Calculated properties

[r²SCAN+U+rVV10] WNCl3 (tungsten(VI) nitride chloride) in P4_2nm, no. 102: cell volume per atom = 22.5 Å3/atom
[r²SCAN+rVV10] TiVF6 (titanium vanadium fluoride) in R-3, no. 148: cell volume per atom = 12.7 Å3/atom
[r²SCAN+rVV10] KNi2Sb2 (potassium nickel antimonide) in I4/mmm, no. 139: cell volume per atom = 22.4 Å3/atom
[DFT-PBE] ThIrSb (thorium iridium antimonide) in F-43m, no. 216: cell volume per atom = 25.7 Å3/atom
[r²SCAN+U] La4Fe3O12 (lanthanum iron oxide) in C2, no. 5: cell volume per atom = 13.8 Å3/atom
[r²SCAN+U] Ni2TeO6 in P4_2/mnm, no. 136: cell volume per atom = 10.1 Å3/atom
[DFT-PBE] RbMnCrF6 in F-43m: cell volume per atom = 15.1 Å3/atom
[r²SCAN+U] Magnéli phase tetravanadium heptoxide: cell volume per atom = 10.1 Å3/atom [measured: volume = 9.82 Å³/atom (diffraction)]
[DFT-r2SCAN] intermetallic ZrNbRu2 in Fm-3m, no. 225: cell volume per atom = 16.5 Å3/atom
[DFT-r2SCAN] Cd2Fe3O8 in C2: cell volume per atom = 11.4 Å3/atom
[DFT-r2SCAN] BaF2 (barium difluoride) in P-62m, no. 189: cell volume per atom = 17.8 Å3/atom [measured: BaF2 (Fm-3m): volume = 19.86 Å³/atom (diffraction)]
[DFT-PBE] In2Mo3O12 (indium(III) molybdate) in R3, no. 146: cell volume per atom = 21.2 Å3/atom
[r²SCAN+U] CoSi2O5 in Cccm, no. 66: cell volume per atom = 14.6 Å3/atom
[DFT-r2SCAN] NbF3 (niobium(III) fluoride) in Ibam, no. 72: cell volume per atom = 17.4 Å3/atom
[optB86b-vdW] intermetallic LiTiPtIn in F-43m, no. 216: cell volume per atom = 15.8 Å3/atom
[DFT-PBE] L10 NiPd: cell volume per atom = 13.3 Å3/atom